First-principles data

Calculations on Bi2MnCa (P4/nmm) with DFT (LDA) yield a magnetic moment of 0.00 μB/atom. Calculations on CoCu3 (Cmmm) (+1.5% biaxial strain in the (001) plane) with DFT-PBE yield a magnetic moment of 0.34 μB/atom. Calculations on Fe3MnCa6O12 (C2) with PBE+U yield a magnetic moment of 0.04 μB/atom. With DFT-PBEsol, we obtain for CoMnLi2As2 (P-4m2) (remark: doubtful) a magnetic moment of 0.27 μB/atom. Calculations on TaCo6GeSi (P-6) (magnetic ordering: ferromagnetic) with DFT (LDA) yield a magnetic moment of 0.28 μB/atom. Calculations on β-iron monoboride (Pnma) ((001) in-plane biaxial strain of +2%) with revPBE yield a magnetic moment of 0.63 μB/atom. Experimentally, unstrained FeB (FeB type, Pnma) has a saturation moment per atom of 0.56 μB (bulk magnetic measurements). With DFT-PBE, we obtain for Eu2OTe (R-3m) (ε_[11-20] = +1.6%, uniaxial) a magnetic moment of 3.50 μB/atom. With PBE+U, we obtain for V2LiO2F3 (Cc) a magnetic moment of 0.50 μB/atom. With DFT-PBE, we obtain for Ni6CoMn (C2/m) ((001) in-plane biaxial strain of -0.5%) a magnetic moment of 1.08 μB/atom. Calculations on Fe5B2Si (I4/mcm) with DFT (LDA) yield a magnetic moment of 1.03 μB/atom. When it is measured, the saturation moment per atom is 1.133 μB (tetragonal Cr5B3 type, ceramic, 5 K, SQUID magnetometry). With DFT (LDA), we obtain for Mn5FeGe2 (Amm2) a magnetic moment of 1.68 μB/atom. With DFT-PBEsol, we obtain for MnFePt2 (P4/mmm) a magnetic moment of 0.00 μB/atom. With DFT-HSE06, we obtain for Ti2BiScO6 (R3) a magnetic moment of 0.20 μB/atom. Calculations on NbRuO4 (Cmmm) with rSCAN yield a magnetic moment of 0.20 μB/atom. Calculations on MnSc2S4Cl2 (I4/mmm) (under +0.75% shear between [110] and [001]) with DFT-PBE yield a magnetic moment of 0.33 μB/atom. Calculations on FeMnLa2O6 (P4/mmm) with DFT-PBEsol yield a magnetic moment of 0.67 μB/atom. With WC, we obtain for CrSb2 (Pnn2) a magnetic moment of 0.00 μB/atom. Experimentally, CrSb2 (I4/mcm) has a saturation moment per atom of 0.4 μB (saturation moment). With DFT-PBE, we obtain for NiCo2Fe (Pmm2) (remark: doubtful) a magnetic moment of 1.62 μB/atom. With DFT (LDA), we obtain for FeCuBaYO5 (P4mm) (uniaxially strained by +3% along [001], zero transverse strain) a magnetic moment of 0.46 μB/atom. Calculations on PbFeTi (P-62m) (under 2 GPa pressure) with DFT-PBEsol yield a magnetic moment of 0.55 μB/atom. With TPSS, we obtain for NiPtFe6 (P4/mmm) ((001) in-plane biaxial strain of +2%) a magnetic moment of 2.16 μB/atom. Calculations on Ni3Co4Fe (P-4m2) with DFT-PBE yield a magnetic moment of 1.39 μB/atom. Calculations on FeMnCaAs2 (I-4m2) with LAK yield a magnetic moment of 1.18 μB/atom. Calculations on Cr22WC6 (Fm-3m) with DFT-PBE yield a magnetic moment of 0.00 μB/atom. With RPBE, we obtain for Co2Mo (Fd-3m) a magnetic moment of 0.44 μB/atom. With DFT (LDA), we obtain for NiPtCo (Imm2) ((001) in-plane biaxial strain of +1%) a magnetic moment of 0.93 μB/atom. Calculations on NiPtCu2 (R3m) with DFT-PBEsol (remark: doubtful) yield a magnetic moment of 0.07 μB/atom. Calculations on diiron phosphide (P-62m) (magnetic ordering: ferromagnetic) with DFT-PBEsol yield a magnetic moment of 0.92 μB/atom. As measured, Fe2P (hexagonal Fe2P type, P-62m) has a saturation moment per atom of 0.9567 μB (magnetisation). Calculations on gamma-nickel with LDA (VWN) yield a magnetic moment of 0.62 μB/atom. When it is measured, the saturation moment per atom is 0.606 μB (extrapolated to 0 K). With DFT-r2SCAN, we obtain for pyrochlore Mn2Y2O7 (ε_[001] = -2.25%, uniaxial) a magnetic moment of 0.55 μB/atom. As measured, unstrained Mn2Y2O7 (Fd-3m) has a saturation moment per atom of 0.4818 μB (powder, 5 K, magnetization versus field). Calculations on Ca3PVO7 (I4mm) with DFT (LDA) yield a magnetic moment of 0.12 μB/atom. Calculations on CoMnF4 (Cmm2) (ε_[010] = +1.6%, uniaxial) with DFT-PBE yield a magnetic moment of 0.00 μB/atom.